Simulation summary

| compound | space group | system | experimental value | method | remark | result |
|---|---|---|---|---|---|---|
| 2H-tungsten ditelluride | - | two-dimensional (2D) nanosheet, 1 layer | - | DFT-LDA | - | electron affinity 3.68 eV |
| Cu2OSe | P-4m2 | hydrogen dopant on an oxygen site, under -1.6% of biaxial strain in the (001) plane (on the ordered crystal's own axes), 25% H | - | GGA-PBE | - | density of states within about 0.4 eV of the Fermi level 0.423 states/eV per atom |
| Sn3Si8Ge | P31m | - | - | PET-OMat-S (machine-learned potential) | - | longitudinal speed of sound in a polycrystal 5.647 km/s; transverse speed of sound in a polycrystal 3.319 km/s; elastic Debye temperature 378.4 K |
| NbS4W | Pm | - | - | PBE+D3(BJ) | - | formation energy -1.06 eV/atom |
| CoNi2Si6 (001) | Immm | 5.7 Å film | - | DFT-LDA | - | work function 5.06 eV |
| Ba2MnSb4Ti (100) | I-4m2 | 4.4 Å film | - | PET-OMat-S (machine-learned potential) | - | surface energy 0.53 J/m2 |
| AgCuGeSe3 (010) | Cm | 6.2 Å film | - | GGA-PBE | - | mean distance to the nearest neighbour 2.405 Å; distance between the film's outermost nuclei 4.806 Å; shortest distance between two atoms 2.329 Å |
| 4H-SiC | P63mc | neutral C interstitial, 32-atom cell | undoped SiC (4H, P63mc): band gap 3.2 eV (300 K) | GGA-PBE | - | calculated widest gap near the Fermi level 0.314 eV; calculated gap between filled and empty levels 0.195 eV |
| lanthanum zirconate pyrochlore | - | - | volume 14.35 Å³/atom (diffraction) | r2SCAN meta-GGA | - | volume 14.4 Å³/atom |
| MoTi | Cmmm | - | - | r2SCAN meta-GGA | - | volume 15.9 Å³/atom |
| Cd3Ga2GeO8 | Cm | - | - | GGA-PBE | - | electron effective mass 0.13 m_e |
| zinc-blende GaP | F-43m | neutral P vacancy, 32-atom cell, Ga-rich | - | GGA-PBEsol | - | formation energy 2.76 eV |
| N5NbTi4 (001) | Immm | 15.2 Å film | - | PW91 | - | density of states within about 0.2 eV of the Fermi level 0.436 states/eV per atom |
| β-InSe | P63/mmc | sheet, 2 layers | - | HSE06+D3(BJ)-ATM | - | ionization potential 6.13 eV |
| titanium orthosilicate (100) | Cmmm | 12.5 Å film | - | GGA-PBEsol | - | electron affinity 6.34 eV |
| ThOs2Si2 | I4/mmm | (100) surface, 8.4 Å film | - | GGA-PBEsol | - | density of states within about 0.2 eV of the Fermi level 0.739 states/eV per atom |
| CGe2Pb3 | F222 | - | - | GGA-PBEsol | - | lattice constant a 5.935 Å; lattice constant b 5.932 Å; lattice constant c 18.30 Å; density 8.031 g/cm³; mean distance to the nearest neighbour 2.548 Å; mean distance from Pb to its 4 nearest neighbours 2.601 Å |
| CdMnTe2 (10-10) | P-3m1 | 14.7 Å film | - | MACE-MPA-0 (machine-learned potential) | not the ground state | surface energy 0.20 J/m2 |
| Cd5HgSe3Te3 (010) | Cm | 13.4 Å film | - | PET-OMat-S+D3(BJ) (machine-learned potential) | - | surface energy 0.37 J/m2 |
| rutile chromium dioxide | P42/mnm | - | volume 9.50 Å³/atom (diffraction) | MACE-MPA-0 (machine-learned potential) | - | volume 10.1 Å³/atom |
| Al4O8Sn | C2/m | neutral vacant oxygen site (next to 1 Al), 26-atom cell, from the pure elements | - | GGA-PBEsol | - | formation energy 4.89 eV |
| Al2As2GaInSb2 | Pm | - | - | GGA-PBE | - | formation energy -0.20 eV/atom |
| cubic indium oxide | - | - | band gap 2.9 eV (bixbyite, direct) | r2SCAN0+D4 | - | calculated widest gap near the Fermi level 3.656 eV; calculated gap between filled and empty levels 3.656 eV |
| zinc-blende aluminum arsenide (110) | - | 4.1 Å film | bulk AlAs (F-43m): smallest direct gap 3.1 eV (0 K, at zone centre) | HSE06@PBE | - | calculated smallest direct gap 2.838 eV |
| CoNiTe4 (10-10) | P-3m1 | 6.6 Å film | - | MACE-MPA-0 (machine-learned potential) | - | surface energy 0.38 J/m2 |
| VTiCN | R3m | - | - | DFT-LDA | doubtful: it includes the strain energy of another functional's geometry | formation energy -1.26 eV/atom |
| AlGa (100) | Aem2 | 4.6 Å film | - | LDA (VWN) | - | density of states within about 0.2 eV of the Fermi level 0.494 states/eV per atom |
| zinc tungstate | C2/c | two-dimensional (2D) nanosheet, 3 layers | - | r2SCAN0 | - | electron affinity 3.68 eV |
| lead sulfide | - | slab model of the (110) surface, about 8 Å thick | - | rev-vdW-DF2 | - | ionization potential 4.82 eV |
| O5RuW | Amm2 | - | - | GGA-PBEsol | - | lattice constant a 3.733 Å; lattice constant b 3.909 Å; lattice constant c 12.29 Å |
| moganite (silica) | C2/c | (001) slab, 3.4 Å film | SiO2 (amorphous): ionisation energy 9.4 eV | TPSS | - | ionization potential 8.44 eV |
| Cu4RbS3 | P4/mmm | neutral native sulfur interstitial, 32-atom cell, from the pure elements | - | GGA-PBEsol | - | formation energy 1.44 eV |